Computed values

We ran PET-OMAD-S (machine-learned potential) on Mo2Si in I4/mcm (remark: without LO-TO splitting) and found that its highest phonon wavenumber at q = 0 (without LO–TO splitting) is 477 1/cm.

When Ba3P6N8O6 in P-3 is calculated with HSE06 hybrid DFT, the mean atomic volume is 13 Å3/atom. Experimentally, Ba3P6N8O6 (P-3) has a volume of 13.03 Å³/atom (297 K, diffraction).

We ran PET-OMAD-S (machine-learned potential) on Mg1 Sr4 Te5 in No. 166 and found that its wavenumber of the lowest-lying optical phonon at the Brillouin zone centre (negative if imaginary) is 38.56 1/cm.

When Ag1 K1 O2 Tl2 in No. 8 is calculated with r2SCAN meta-GGA, the directionally averaged hole effective mass (harmonic mean) is 1.133 m_e.

We ran r2SCAN+rVV10 on Au2AgCoIn2 in P-4m2 (remark: not the ground state) and found that its electronic density of states near the Fermi level (within about 0.2 eV) is 0.392 states/eV per atom, its spin polarization P close to the Fermi level is -11.56 % and its largest atomic spin magnetic moment is 2.071 μ_B.

When As1 Co4 Eu2 P3 in No. 38 is calculated with GGA-PBEsol, the mean atomic volume is 15 Å3/atom.

We ran HSE06 hybrid DFT on S6 Se2 Sn3 Ti1 in No. 12 (cell parameters taken from HfSn3S6Se2) and found that its calculated smallest direct gap is 1.086 eV.

We ran GGA-PBEsol on Al1 Ga2 Sb3 in No. 25 and found that its wavenumber of the lowest-lying optical phonon at the Brillouin zone centre (negative if imaginary) is 41.78 1/cm, its isotropic average of the lattice thermal conductivity tensor at 300 K is 28.53 W/mK and its isotropic average of the lattice thermal conductivity tensor at 300 K in the absence of isotopic disorder is 29.10 W/mK.

We ran r2SCAN meta-GGA on Al1 Ba1 Ga2 Hg1 in No. 119 and found that its wavenumber of the lowest-lying optical phonon at the Brillouin zone centre (negative if imaginary) is 52.84 1/cm.

We ran r2SCAN meta-GGA on BaCaGe4O10 in P1 and found that its static k value is 12.

When ordered InP0.2Sb0.8 in No. 160 is calculated with GGA-PBEsol, the mean atomic volume is 33 Å3/atom.

When Ru2Pt in P-62m is calculated with GGA-PBEsol, the phonon contribution to the basal-plane electrical resistivity at 300 K is 25.50 μΩ cm, the e-ph resistivity at 300 K (I ∥ c) is 18.86 μΩ cm, the λ_e-ph is 0.633 and the electron MFP at 300 K is 3.152 nm.

We ran GGA-PBEsol on Cs1 F6 K1 Pb1 in No. 156 (ε_biax = -3% in the (0001) plane) and found that its E_strain is 4.670 meV atom⁻¹ and its mean in-plane stress σ_∥ (positive = tensile) is -1.405 GPa.

We ran r2SCAN meta-GGA on Br4 Li1 Na1 Sr1 in No. 8 (at a pressure of 1 GPa) and found that its mean atomic volume is 30 Å3/atom.

We ran LDA+U on Au2 Eu1 P2 Sr1 in No. 44 and found that its electronic density of states near the Fermi level (within about 0.4 eV) is 0.200 states/eV per atom, its spin polarization P close to the Fermi level is 24.59 % and its largest atomic spin magnetic moment is 6.743 μ_B.

When TaRhIr2 in P4/mmm (on the lattice of TaRhNi2) is calculated with GGA-PBEsol, the calculated bandgap is 0.0 eV.

We ran MACE-MPA-0 (machine-learned potential) on ThCr2Si2-type SrCo2Si2 in No. 139 (ε_biax = +1% in the (001) plane) and found that its E_strain is 1.340 meV atom⁻¹ and its mean in-plane stress σ_∥ (positive = tensile) is 1.326 GPa.

When Ag1 Cd1 Cu1 Ge1 S2 Te2 in No. 5 (cell parameters taken from CuAgCdSiS2Te2) is calculated with r2SCAN meta-GGA, the wavenumber of the lowest-lying optical phonon at the Brillouin zone centre (negative if imaginary) is 21.86 1/cm.

When Mg1 O3 Sb1 in No. 148 is calculated with GGA-PBEsol, the bulk modulus B_0 is 147 GPa.

When ordered Cd0.25Zn0.75Te in No. 6 (cell parameters taken from MgZn3Te4) is calculated with r2SCAN meta-GGA, the mean nearest-neighbour (NN) spacing is 2.659 Å and the average nearest-neighbor distance at the 4-coordinate Cd site is 2.793 Å.

When Ru3 Si2 Zr1 in No. 191 is calculated with GGA-PBEsol, the elastic constant C33 is 394.9 GPa, the elastic constant C44 is 120.8 GPa, the ν (Hill average) is 0.292, the polycrystalline longitudinal sound velocity is 6.705 km s⁻¹, the transverse elastic wave velocity in the polycrystal is 3.631 km s⁻¹ and the Debye characteristic temperature from elastic data is 488.7 K.

We ran r2SCAN meta-GGA on Al1 Ge1 Nb2 Si1 in No. 44 and found that its mean atomic volume is 16 Å3/atom.

When Ni3 Zn1 in No. 221 (cell parameters taken from Ni3Al) is calculated with r2SCAN+rVV10, the net magnetic moment μ is 0.4 Bohr magnetons per atom.

When Al6 As2 P1 Sb3 in No. 156 (ε_biax = +0.75% in the (0001) plane) is calculated with M05, the calculated bandgap is 1.5 eV.